Simulation summary

Q: What does r2SCAN give for Co1 Ni1 Ta4 (Cmme) (1 + 1 superlattice)?
A: The mean atomic volume is 15.4 A^3/atom.

Q: What does rVV10 give for an isolated sheet of In1 Sb2 Se1 (two layers, parallel, Sb over Sb) (remark: doubtful)?
A: The work function φ is 5.36 eV.

Q: What does r2SCAN give for AgCu2InBi2 (P-4m2)?
A: The heat of formation is 0.11 eV/atom.

Task: estimate the PBEsol result for Hf4Cr2ZnCd (Pmmm) (2 + 2 superlattice).
Answer: electronic density of states near the Fermi level (within about 0.4 eV) 1.033 states/eV per atom

Task: estimate the r2SCAN result for C3 Mg1 Zn1 (P2/c) (2 + 2 superlattice).
Answer: heat of formation 0.26 eV/atom

Q: What does HSE12 give for Fe3 Pd1 Pt1 (I4mm)?
A: The net magnetic moment μ is 1.96 μ_B/atom.

Task: estimate the PBEsol+DMFT result for Ni2 Sb1 Y1 (P6_3/mmc).
Answer: maximum long-time d-shell magnetic moment in the paramagnetic phase 0.086 μ_B, largest instantaneous d-shell moment m_inst 0.966 μ_B and mass enhancement m*/m 1.304

Q: What does PBEsol give for Al1 Co2 Cu2 Ga1 Ru2 (P4mm) (1 + 1 superlattice)?
A: The heat of formation is -0.02 eV/atom.

Task: estimate the vdW-DF2 result for Na1 S2 Sc1 (P3m1).
Answer: mh* (harmonic average over directions) 0.574 m_0 and median photon energy of the optical transitions 4.668 eV

Q: What does r2SCAN give for YGe2 (P6/mmm)?
A: The mean atomic volume is 21.5 A^3/atom.

Task: estimate the AM05 result for Ag1 Cd1 Na1 S1 Se1 (P3m1) (2 + 2 superlattice).
Answer: mean atomic volume 22.3 A^3/atom

Task: estimate the r2SCAN result for Gd2VAsO8 (I-4m2) (1 + 1 superlattice) (remark: doubtful).
Answer: mh* (harmonic average over directions) 4.258 m_0

Task: estimate the r2SCAN result for BaAg2 (P6/mmm).
Answer: heat of formation -0.30 eV/atom

Task: estimate the PBEsol result for Pt3Mg2In (P4/mmm).
Answer: electronic density of states near the Fermi level (within about 0.4 eV) 0.281 states/eV per atom, elastic constant C11 144.4 GPa, elastic constant C12 169.7 GPa, elastic constant C13 101.8 GPa, elastic constant C33 269.5 GPa and elastic constant C44 73.50 GPa

Q: What does HSE06+D3 give for H2 In2 S1 Se1 (P1) (1 + 1 superlattice)?
A: The mean atomic volume is 23.9 A^3/atom.

Q: What does PBEsol give for Co3 Fe3 Pt2 (P2_1/m) (2 + 2 superlattice)?
A: The heat of formation is -0.05 eV/atom.

Task: estimate the r2SCAN result for Ge2 N4 O1 S1 Si2 (Cm) (1 + 1 superlattice) (remark: doubtful: two programs disagree under PBEsol).
Answer: heat of formation -0.91 eV/atom

Task: estimate the PBEsol result for Cu1 Pd1 Sn1 (I4/mmm).
Answer: electronic density of states near the Fermi level (within about 0.4 eV) 0.371 states/eV per atom, G_VRH 38.05 GPa, Young's modulus (Voigt–Reuss–Hill average) 104.2 GPa, elastic constant C11 162.8 GPa, elastic constant C12 126.0 GPa and elastic constant C13 111.3 GPa

Q: What does r2SCAN give for rock-salt strontium monoxide?
A: The unit-cell parameter a is 5.169 Å, the D_calc is 4.982 g/cm^3, the average nearest-neighbor distance is 2.585 Å and the mean Sr–neighbor distance (6 nearest neighbors) is 2.585 Å.
Measurements on SrO (Fm-3m) find a = 4.931 Å (diffraction) and a density of 4.99 g/cm³ (cubic, single crystal, 300 K).

Q: What does PBEsol give for V5Cu (P4/mmm)?
A: The mean atomic volume is 12.8 A^3/atom.

Q: What does rVV10 give for NbAs2 (niobium diarsenide) (C2/m) (remark: doubtful: it includes the strain energy of another functional's geometry)?
A: The heat of formation is -0.41 eV/atom.

Q: What does r2SCAN give for Bi1 N1 Pb3 (P6_3/mmc)?
A: The electronic density of states near the Fermi level (within about 0.4 eV) is 0.284 states/eV per atom.

Task: estimate the PBEsol+D3(BJ) result for an isolated sheet of H2 S2 Sr1 (two layers, parallel, H over Sr).
Answer: electron affinity 1.42 eV

Q: What does LDA give for Hf1 Se2 Te6 Ti2 Zr1 (Pm) (1 + 1 superlattice)?
A: The electronic density of states near the Fermi level (within about 0.4 eV) is 0.444 states/eV per atom.